Calculated properties

crystal & symmetry & case & theory & result & observed \\
\hline
Ti4CN3 & Cmmm, no. 65 & - & PET-MAD-S 1.6 (machine-learned potential) & average volume per atom 9.7 Å³ per atom & - \\
CaH2 & Fm-3m & - & HSE06 hybrid DFT & average volume per atom 13.3 Å³ per atom & CaH2 (Pnma): volume 11.98 Å³/atom (diffraction) \\
Ru2CoAl2 & I4/mmm, no. 139 & - & TASK & DOS within ~0.2 eV of E_F 0.673 states/eV per atom; spin polarisation of the electronic states near the Fermi level -57.60 %; largest on-site spin moment 2.367 μB & - \\
PdPt3Se8 & R-3, no. 148 & biaxially strained by +0.8% in the (0001) plane & HSE06 hybrid DFT & computed band gap E_g 0.00 eV & - \\